Within WC, CoPt (Pm3̄m, #221) (under an applied pressure of 4 GPa) is found to have a magnetization M of 1.10 Bohr magnetons per atom. When CoPt (P4/mmm) at ambient pressure is measured, the net moment is 1.2 μB/atom.
ScTaO₄ (scandium tantalate) (P4̄m2, #115) was studied in DFT (LDA), where its calculated bandgap equals 2.49 eV.
Within DFT (PBEsol), HfNb (Pm-3m) is found to have a formation energy per atom of 0.13 eV/atom.
Within DFT (PBEsol), Ga₂AlP₃ (P3m1, #156) (uniaxial [11̄00] strain of -2.4%) is found to have a calculated bandgap of 1.18 eV.